Crystal; Space group; Case; Functional; Result; experiment
rhombohedral AlSc₃GaN₅; R3m, no. 160; -; DFT-PBEsol; "lowest optical phonon at the zone centre (negative if imaginary) 103.9 cm⁻¹; lattice thermal conductivity across the c axis at 300 K 9.199 W/(m K)"; -
rhombohedral Ir; R3̄m, no. 166; -; DFT (r2SCAN); volume 14.2 Å³ per atom; Ir (Fm-3m): volume = 14.15 Å³/atom (diffraction)
orthorhombic VW₃; Immm, no. 71; -; DFT-PBEsol; bulk modulus 293 GPa; -
cubic Sc₄Sb₃Se; Pm3̄m, no. 221; on the lattice of Sc4As3Se; optB88-vdW; density of states within about 0.2 eV of the Fermi level 0.263 states/eV per atom; -